crystal	symmetry	system	theory	remark	result	measured
triclinic BeIn<sub>2</sub>MgTe<sub>5</sub>	P1, triclinic	-	DFT-r2SCAN	-	E<sub>f</sub> -0.6 eV per atom	-
tetragonal BaI<sub>6</sub>InTl<sub>3</sub>	I4mm, tetragonal	-	DFT-r2SCAN	-	E<sub>f</sub> -1.0 eV per atom	-
cubic Au<sub>3</sub>ClRb<sub>4</sub>	Im-3m, cubic	-	r2SCAN with spin-orbit coupling	-	r2SCAN VBM valley splitting 0.000 meV	-
BaPd3Be2	P6/mmm	-	DFT-r2SCAN	-	E<sub>f</sub> -0.5 eV per atom	-
Heusler Fe<sub>2</sub>SnTi	Fm-3m, cubic	-	DFT-r2SCAN	-	net magnetic moment μ 0.0 μB per atom	-
monoclinic Ba<sub>2</sub>I<sub>2</sub>O<sub>2</sub>Zn	C2/m, monoclinic	gap: HSE06, wavelength: 589, thickness: 500	r2SCAN+rVV10 with independent particles and HSE06's gap, at 589 nm	-	n at 589 nm (for ħω < direct E<sub>g</sub>) 2.07; double refraction at 589 nm (if that is longer than the direct-gap wavelength) 0.066	-
tetragonal AgAl<sub>2</sub>Cl<sub>8</sub>K	I-4, tetragonal	-	r2SCAN+rVV10	-	E<sub>f</sub> -1.7 eV per atom	-
Na2CuBN2	I4/mmm	-	DFT-HSE06	-	high-frequency dielectric constant 4.09; lowest optical phonon frequency at Γ 144 1/cm; highest Γ-point phonon frequency including LO–TO splitting 1881 1/cm	-
tetragonal palladium sulfide (PdS)	P4<sub>2</sub>/mmc, tetragonal	-	r2SCAN+rVV10	-	net magnetic moment μ 0.0 μB per atom	-
trigonal F<sub>2</sub>O<sub>3</sub>Rb<sub>6</sub>Te<sub>2</sub>	P3m1, trigonal	-	DFT-r2SCAN	-	theoretical density 3.87 g/cm3; E<sub>compound</sub> − E<sub>competing</sub> phases 57 meV atom⁻¹; cohesive energy 3.35 eV per atom	-
hexagonal barium fluoride (BaF<sub>2</sub>)	P-62m, hexagonal	-	DFT-HSE06	-	calculated direct gap E<sub>g</sub>^dir 8.42 eV	BaF2 (Fm-3m): smallest direct gap = 11.0 eV (far-UV reflectance)
tetragonal vanadium pentoxide (V<sub>2</sub>O<sub>5</sub>)	P4/nmm, tetragonal	-	r2SCAN+rVV10	-	net magnetic moment μ 0.0 μB per atom	-
monoclinic BKS<sub>3</sub>	Cc, monoclinic	wavelength: 1064	at 1064 nm, r2SCAN carried to HSE06's gap by Miller's rule	-	effective nonlinear coefficient d<sub>eff</sub> at 1064 nm in the optimum phase-matching direction 0.96 pm/V; phase-matched figure of merit d_eff²/n³ at 1064 nm 0.15 pm²/V²; powder d<sub>eff</sub> (λ = 1064 nm) 3.62 pm/V; maximum SHG coefficient d for parallel pump and harmonic polarizations at 1064 nm 8.81 pm/V	-
orthorhombic B<sub>3</sub>Be<sub>4</sub>CsO<sub>9</sub>	Pnma, orthorhombic	-	DFT-HSE06	-	calculated direct gap E<sub>g</sub>^dir 7.25 eV	-
Sc3Mg	P63/mmc	-	DFT-PBEsol	the magnetic order is undecided	net magnetic moment μ 0.2 μB per atom	-
ZrMo3	Pm-3n	-	DFT-r2SCAN	-	atomic volume 17 Å3/atom	-